Computed values

## Ti3RuPd4 (P4/mmm), Au substituting for Pd (next to 8 Pd, 1 Ru and 5 Ti), 1 in 16
HSE06 results
electronic density of states near the Fermi level (within about 0.4 eV): 0.326 states/eV per atom

## LaZrN2 (R-3m, no. 166)
r2SCAN results
electronic density of states near the Fermi level (within about 0.4 eV): 0.272 states/eV per atom

## YMn6Ge6 (P6/mmm)
r2SCAN results
electronic density of states near the Fermi level (within about 0.4 eV): 0.434 states/eV per atom
spin polarization near the Fermi level: -15.61 %
largest local magnetic moment (spin contribution): 2.491 μ_B
measured: ordered moment 1.98 μB (for Mn, 2 K, neutron diffraction)

## Pd14AuBi (P4/mmm, no. 123), neutral palladium vacancy (site 2 of 5), calculated in a cell of 32 atoms
r²SCAN+SOC results
electronic density of states near the Fermi level (within about 0.4 eV): 1.233 states/eV per atom